Calculated properties

A15 W, -0.5% uniaxial strain along [110] | PBEsol (remark: without LO-TO splitting) | maximum zone-center phonon frequency (no LO-TO splitting): 256 cm^-1
monoclinic HgZnSeS (space group Cc), -1.2% uniaxial strain along [010] | Stillinger-Weber (force field) | volume: 24 A^3/atom
tetragonal CuPt (space group P4/mmm) | HISS (remark: without LO-TO splitting) | maximum zone-center phonon frequency (no LO-TO splitting): 229 cm^-1
tetragonal SrAuZn$_{2}$Sn (space group I4mm) | AM05 | mean density of states in a window of roughly ±0.2 eV centred on E$_{F}$: 0.366 states/eV per atom
rhombohedral Mg$_{4}$SnSe$_{2}$Te$_{3}$ (space group R3m), +2% biaxial strain in the (0001) plane | r2SCAN (remark: without LO-TO splitting) | maximum zone-center phonon frequency (no LO-TO splitting): 280 cm^-1
orthorhombic Ir$_{2}$CdAl (space group Cmmm) | HSE06 | theoretical band gap: 0.0 eV
V4GaGe (space group P4/mmm), +2% biaxial strain in the (001) plane | PBEsol | volume: 14 A^3/atom
monoclinic Rb$_{2}$CaThSe$_{4}$ (space group P2/m) | PET-OMat-S (machine-learned potential) | volume: 33 A^3/atom
hexagonal NbPdGe (space group P6$_{3}$/mmc) | PBEsol | formation energy per atom: -0.4 eV atom⁻¹
tetragonal Mg$_{2}$Zn$_{3}$O$_{5}$ (space group I$\bar{4}$m2), -3% biaxial strain in the (001) plane | r2SCAN | volume: 12 A^3/atom
SrAg5 (space group F-43m) | r2SCAN | lattice constant a: 7.941 Å | ρ$_{calc}$: 8.317 g cm⁻³ | mean nearest-neighbor separation: 2.958 Å | average distance d$_{avg}$ from Ag to the 6 nearest atoms: 2.904 Å; vs expt.: SrAg5 (hexagonal, P6/mmm): density = 8.16 g/cm³
rhombohedral Li$_{3}$CuCl$_{4}$ (space group R3m) | vdW-DF2 | m$_{h}$* (harmonic average over directions): 2.283 mₑ
rock-salt NaCl (space group Fm$\bar{3}$m) | LDA | volume: 20 A^3/atom; vs expt.: volume = 22.43 Å³/atom (298 K, diffraction)
trigonal ZrSnS$_{4}$ (space group P3m1), 2 + 2 superlattice | r2SCAN+D3(BJ) (remark: doubtful: the k-mesh, or the interpolation on it, may be too coarse) | mean phonon thermal conductivity κ$_{ph}$ at a temperature of 300 K: 9.001 W/mK | phonon thermal conductivity perpendicular to the c-axis at 300 K: 12.93 W/mK | lattice thermal conductivity in the c direction at 300 K: 1.146 W/mK | mean phonon thermal conductivity κ$_{ph}$ at 300 K, excluding phonon-isotope scattering: 9.187 W/mK
monoclinic HfTi$_{2}$S$_{3}$Se$_{2}$Te (space group Cm) | rVV10 | mean density of states in a window of roughly ±0.4 eV centred on E$_{F}$: 0.367 states/eV per atom | VRH shear modulus G: 20.18 GPa | VRH Young's modulus: 50.93 GPa | max. Γ phonon freq. (computed cell): 318.3 cm^-1 | ΔH$_{mix}$ relative to Hf$_{3}$S$_{3}$Se$_{2}$Te (Cm) and Ti$_{3}$S$_{3}$Se$_{2}$Te (Cm): -0.829 meV/atom | isotropic Poisson ratio (VRH): 0.262
cubic TiNbAl$_{4}$ (space group F$\bar{4}$3m) | HSE06 | volume: 16 A^3/atom
monoclinic Ba$_{2}$Nb$_{2}$O$_{7}$ (space group C2/m) | PET-OMAD-S (machine-learned potential) | bulk modulus: 51 GPa
monoclinic Li$_{2}$Tl$_{2}$STe$_{3}$ (space group C2) | DD-r2SCANH | theoretical min. direct gap: 1.441 eV
hexagonal BN, +4.5% shear strain between [1-100] and [0001] | r2SCAN+rVV10 | E$_{strained}$ − E$_{unstrained}$: 0.333 meV/atom | shear stress: 0.271 GPa
Zr2Ir3In2 (space group R-3m) | SevenNet-l3i5 (machine-learned potential) | bulk modulus: 146 GPa
tetragonal V$_{4}$Au (space group I4/m) | SOGGA11 | theoretical band gap: 0.0 eV
rhombohedral Zr$_{2}$PdN (space group R$\bar{3}$m) | PET-OMat-S (machine-learned potential) | min. optical phonon freq. at Γ (imag. as negative): 70.49 cm^-1
TaP (space group Cmcm) | HSE06 | theoretical band gap: 0.0 eV; vs expt.: TaP (I41md): band gap = 0 eV (metallic, no gap)
rhombohedral Mg$_{4}$STe$_{3}$ (space group R3m) | r2SCAN+SOC (remark: doubtful: it includes the strain energy of another functional's geometry) | formation energy per atom: -1.2 eV atom⁻¹